AlBN2 (P-4m2), -3% uniaxial strain along [100]
functional: GGA-PBEsol
average volume per atom: 8 Å³/atom

Janus SnSSe (P3m1)
functional: DD-r2SCANH
computed energy band gap: 1.8 eV
lab value: SnSSe (alloy, P-3m1): band gap 1.59 eV (nanostructure, diffuse reflectance)

CsPN2 (Fd-3m)
functional: r²SCAN
remark: doubtful
directional harmonic mean hole mass ⟨1/m$_h$*⟩⁻¹: 0.699 m_0

Pb4 S4 Se1 Sn1 (R-3m), -2% biaxial strain in the (0001) plane
functional: HSE
computed energy band gap: 0.2 eV

Hg3 Mg1 S2 Se2 (R3m)
functional: HSEsol
average volume per atom: 21 Å³/atom

N1 Sc2 Zn1 Zr1 (P4/mmm)
functional: GGA-PBEsol
C$_{33}$: 311.4 GPa
C$_{44}$: 83.11 GPa
Drude plasma energy ħω_p averaged over directions: 3.184 eV
in-plane Drude plasma frequency: 2.729 eV
intraband plasma frequency ω$_p$ (E ∥ c): 3.938 eV
ρ × λ (directional average): 20.33 10⁻¹⁶ Ω m²

Co1 Ir3 Ti2 (R-3m)
functional: GGA-PBEsol
C$_{33}$: 451.2 GPa
C$_{44}$: 103.1 GPa
VRH Poisson's ratio: 0.295
polycrystalline longitudinal sound velocity: 5.566 km/s
transverse sound velocity v$_t$ of the polycrystalline aggregate: 3.001 km/s
Debye temperature from elastic wave velocities: 408.9 K

barium aluminum niobate (Ba$_2$AlNbO$_6$) (Fm-3m)
functional: HSE06+BSE
electron–hole binding energy of the lowest direct excitonic state: 0.788 eV
refractive index at 589 nm including excitonic effects: 2.258

Hf1 La2 Mg1 O6 (R-3)
functional: GGA-PBEsol
average volume per atom: 13 Å³/atom

B1 Cu1 Ti1 (Cmcm), -2.25% biaxial strain in the (001) plane
functional: GGA-PBEsol
average volume per atom: 10 Å³/atom

aluminum monoxycarbide (Al$_2$CO) (P-4m2)
functional: r²SCAN
effective mass of electrons: 0.28 m_0

Ag1 Al2 Cu1 Te4 (I-4)
functional: mBEEF
mixing energy relative to AgAlTe$_2$ and CuAlTe$_2$ in the I-42d structure: 6.595 meV/atom

C1 N1 Ti1 V1 (R3m), at 2.5 GPa
functional: r2SCAN+rVV10
average volume per atom: 9 Å³/atom

Ag2 Hg1 S4 Sn1 (I-42m), +1% uniaxial strain along [001], other dimensions held
functional: MACE-MPA-0 (machine-learned potential)
E$_{strained}$ − E$_{unstrained}$: 0.459 meV/atom
uniaxial stress (tension positive): 0.575 GPa

Mg3 Pd3 Zn2 (Immm)
functional: mBEEF
E$_{form}$: -0.7 eV atom⁻¹

antimony trifluoride (SbF$_3$) (Ama2), at 1 GPa
functional: HSE06+D3
remark: without LO-TO splitting
highest Γ-point phonon frequency: 587 cm^-1

Ni5 Pb1 (R32)
functional: HSE
remark: doubtful: the run may have ended in a false, metastable or unconverged electronic or spin state; without LO-TO splitting
highest Γ-point phonon frequency: 478 cm^-1

Pb4 Se2 Te3 Zn1 (R3m)
functional: GFN1-xTB (tight binding)
remark: without LO-TO splitting
highest Γ-point phonon frequency: 179 cm^-1

Al1 Lu2 Ni2 (Immm)
functional: r²SCAN
DOS within ~0.2 eV of E$_F$: 0.579 states/eV per atom

Bi2OS2 (P4/nmm), +3% biaxial strain in the (001) plane, other dimensions held
functional: r2SCAN+D3(BJ)
lowest zone-centre optic mode frequency (negative when imaginary): -102.3 cm^-1

Ba1 Bi2 Hf1 (R-3m), -1% biaxial strain in the (0001) plane
functional: r²SCAN
lowest zone-centre optic mode frequency (negative when imaginary): 71.81 cm^-1

Ga5AlN6 (Pmm2)
functional: GGA-PBEsol
remark: without LO-TO splitting
highest Γ-point phonon frequency: 732 cm^-1

tristrontium dibismuthide (Sr$_3$Bi$_2$) (P-3m1)
functional: SevenNet-0 (machine-learned potential)
average volume per atom: 41 Å³/atom

lead hafnate (PbHfO$_3$) (R3m)
functional: r²SCAN
remark: without LO-TO splitting
highest Γ-point phonon frequency: 572 cm^-1